First-principles data

orthorhombic MgHg2Se3 in Cmc2_1 / optB86b-vdW (remark: doubtful: the gap is so narrow that the bands may be inverted) / average electron effective mass: 0.03 m_e
tetragonal CaCu2Zn2 in I4/mmm / HSE12s / minimum optical phonon frequency ω_min at the Γ point (imaginary modes negative): 81.25 1/cm
orthorhombic KLi2F3 in Immm, -1.6% biaxial strain in the (010) plane / DFT-HSE06 (remark: without LO-TO splitting) / highest optical phonon frequency at Γ: 501 1/cm
rhombohedral MoRu4Co in R3 / DFT-HSE06 / average DOS within approximately ±0.2 eV of the Fermi level: 0.894 states/eV per atom / shear modulus (VRH average): 141.9 GPa / E_VRH: 368.2 GPa / elastic modulus C11: 542.2 GPa / elastic modulus C12: 233.2 GPa / elastic modulus C13: 214.6 GPa
AlB2-type MgB2 in P6/mmm / SCAN+rVV10 / average DOS within approximately ±0.2 eV of the Fermi level: 0.218 states/eV per atom / average band velocity magnitude at EF: 8.677 10⁵ m/s
hexagonal KInO2 in P6_3/mmc / r2SCAN+D3(BJ)-ATM (remark: without LO-TO splitting) / highest optical phonon frequency at Γ: 520 1/cm
trigonal Ti3Sn2S5Se5 in P3m1, on the lattice of Hf3Sn2S5Se5 / HSE06+D3(BJ) / calculated direct gap Eg,dir: 0.615 eV
orthorhombic ordered HfSn0.5Ge0.5O4 in Cmm2 / revPBE0 / calculated direct gap Eg,dir: 5.076 eV
tetragonal SrCa2Au3 in P4/mmm, on the lattice of SrCa2Zn3 / DFT-r2SCAN / average DOS within approximately ±0.2 eV of the Fermi level: 0.695 states/eV per atom / Drude plasma energy ħω_p averaged over directions: 5.766 eV / bare in-plane plasma frequency ωp,ab: 6.005 eV / Drude plasma frequency for light polarized along c: 5.253 eV / direction-averaged ρλ: 10.95 10⁻¹⁶ Ω m² / basal-plane ρλ: 10.30 10⁻¹⁶ Ω m²
trigonal Nb3Mo3Al2C4 in P3m1 / DFT-r2SCAN / average DOS within approximately ±0.4 eV of the Fermi level: 0.555 states/eV per atom
trigonal ordered In0.5Ga0.5S0.5Te0.5 in P-3m1, -0.5% biaxial strain in the (0001) plane / r2SCAN+D3(BJ) / strain energy per atom: 0.382 meV/atom / ⟨σ∥⟩ (tension positive): -0.440 GPa
trigonal Zr2CN4 in P-3m1 / DFT-PBEsol / average electron effective mass: 0.79 m_e
tetragonal Na2TlPSe4 in I-42m / BEEF-vdW / calculated direct gap Eg,dir: 1.875 eV
monoclinic La2YFe3Si6 in C2/m, +3.38% shear strain between [100] and [010] / DFT-r2SCAN (remark: without LO-TO splitting) / highest optical phonon frequency at Γ: 403 1/cm
Hg4SiGe3Te4 in P3m1, -0.75% biaxial strain in the (0001) plane / r2SCAN+SOC / atomic volume: 27.4 Å3/atom
pyrite-type GeO2 / HSE06+BSE / index of refraction n at a wavelength of 589 nm accounting for electron-hole attraction: 2.219 [experimental value: GeO2 (amorphous): refractive index 1.608 (at 589 nm, 293 K)]
monoclinic FeC2N2S2 in C2/m, -1.5% uniaxial strain along [100] / r2SCAN+rVV10+SOC (remark: not the ground state) / highest spin moment of any atom: 3.552 μB / maximum absolute m_orb over all atomic sites: 0.049 μB [experimental value: unstrained FeC2N2S2 (C2/m): ordered moment 4.95 μB (for Fe, 10 K, neutron powder diffraction)]
cubic Si3Sb4 in Fd-3m / MS1 / average DOS within approximately ±0.4 eV of the Fermi level: 0.579 states/eV per atom
orthorhombic Zn2PbO4 in Cmmm / TPSS / atomic volume: 12.9 Å3/atom
GaAlB2N4 in R3m / rev-vdW-DF2 / average electron effective mass: 0.42 m_e
tetragonal ordered Mg0.2Cd0.8Se in I-4m2 / WC / average electron effective mass: 0.09 m_e
TaCo2Ga in Fm-3m, -3.6% biaxial strain in the (001) plane, other dimensions held / PET-OMat-S (machine-learned potential) / strain energy per atom: 47.55 meV/atom / ⟨σ∥⟩ (tension positive): -16.88 GPa
monoclinic SrGa4O7 in C2/c / DFT-PBEsol / minimum optical phonon frequency ω_min at the Γ point (imaginary modes negative): 71.22 1/cm
Pt5Ge in P-1 / vdW-DF3-opt2 / average DOS within approximately ±0.4 eV of the Fermi level: 0.882 states/eV per atom